First-principles data

| compound | space group | system | observed | method | remark | result |
|---|---|---|---|---|---|---|
| ZnSnO3 | R3c | +1.5% uniaxial strain along [0001] | unstrained ZnSnO3 (R3c): a = 5.262, c = 14.003 Å (powder) | GGA-PBE | - | lattice constant a 5.330 Å; lattice constant c 14.44 Å; density 6.510 g/cm³; mean distance to the nearest neighbour 2.035 Å; shortest distance from Zn to its first shell of neighbours 2.025 Å; longest distance from Zn to its first shell of neighbours 2.025 Å |
| Mg3P2 | P-3m1 | - | - | SevenNet-0 (machine-learned potential) | without LO-TO splitting | highest zone-center phonon 318 cm⁻¹ |
| Zn3Al2SnO8 | Cm | - | - | LDA | - | theoretical band gap 1.8 eV |
| Mg2ZnO3 | P-3m1 | -2.4% biaxial strain in the (0001) plane | - | GW (G0W0 from PBE) | - | theoretical smallest direct gap 5.365 eV |
| Mn2FeZnC | P4/mmm | +1.6% [001] uniaxial strain | - | GGA-PBE | - | mean transverse strain -0.478 % |
| Na2PdC2 | P-3m1 | +2.4% biaxial strain in the (0001) plane | - | WC | - | electron effective mass 0.23 electron masses |
| MgCo2O3 | P3m1 | - | - | RPBE | not the ground state | largest spin moment on one atom 2.460 μB |
| ordered In0.5Sc0.5N | Cm | - | - | GGA-PBE | - | electron effective mass 0.32 electron masses |
| Sn2CGe | P-4m2 | - | - | GGA-PBEsol | - | elastic constant C13 57.28 GPa; elastic constant C33 122.0 GPa; elastic constant C44 51.53 GPa; Poisson's ratio (Hill average) 0.283; Vickers hardness (empirical estimate) 6.003 GPa; longitudinal speed of sound in a polycrystal 4.613 km/s |
| yttrium tantalate | P21 | (001)-plane biaxial strain: +1% | unstrained YTaO4 (P2/c): band gap 5.1 eV (powder, absorption edge and luminescence excitation) | revPBE | - | theoretical band gap 3.1 eV |
| Nd3GdAl4O12 | Pm | - | - | PBE+U | 4f levels left out | theoretical gap between filled and empty bands at the mesh's k-points, which can be wider than the band gap (0 if under 0.1 eV) 4.35 eV |
| ZnBe2N2 | P-3m1 | - | - | HSE06@PBE | - | theoretical smallest direct gap 4.964 eV |
| tetragonal lead titanate | P4mm | +2% equibiaxial strain in (001), other strain components zero | - | GW (G0W0 from LDA) | - | theoretical smallest direct gap 3.698 eV |
| CdHgSTe | P3m1 | +0.5% uniaxial strain along [0001] | - | Stillinger-Weber (force field) | - | volume 29 Å³ per atom |
| Pb2SnTiO6 | R3m | - | - | SevenNet-l3i5 (machine-learned potential) | - | formation energy -1.8 eV per atom |
| K3NbO8 | I-42m | (100)-plane biaxial strain: +1.2% | unstrained K3NbO8 (K3CrO8 type, I-42m): a = 6.79, c = 7.88 Å | r²SCAN | - | lattice constant c 7.839 Å; density 3.067 g/cm³; mean distance to the nearest neighbour 1.843 Å; shortest distance from Nb to its first shell of neighbours 2.007 Å; longest distance from Nb to its first shell of neighbours 2.060 Å; strain normal to the (100) plane -0.597 % |
| Ba2PbSnF8 | P4mm | - | - | LDA | - | formation energy -3.4 eV per atom |
| ordered InSe0.75S0.25 | P3m1 | - | - | HSE | - | theoretical smallest direct gap 1.218 eV |
| boron nitride | - | atomically thin sheet, +2.4% equibiaxial in-plane strain | - | PW91 | - | ionization energy 6.0 eV |
| CuAu-ordered Ga0.5Al0.5N | P-4m2 | (001)-plane biaxial strain: +1% | - | GGA-PBE | - | strain normal to the (001) plane -1.079 % |
| Nb3V3S8 | Pm | - | - | WC | doubtful: it includes the strain energy of another functional's geometry | formation energy -1.2 eV per atom |
| Bi2Fe2Co2O9 | P21/c | - | - | PBE+U | - | formation energy -1.5 eV per atom |
| HfTi2SiO8 | Pm | -1.5% uniaxial strain along [010] | - | LDA | doubtful: the differences between the cells may be largely numerical noise or rounding | hole mass (harmonic mean over directions) 1.876 m_e |
| Sc6AlInN8 | P2/m | -0.5% uniaxial strain along [010] | - | PET-OMAD-S (machine-learned potential) | - | energy relative to the unstrained cell 0.304 meV/atom; uniaxial stress, positive in tension -1.791 GPa |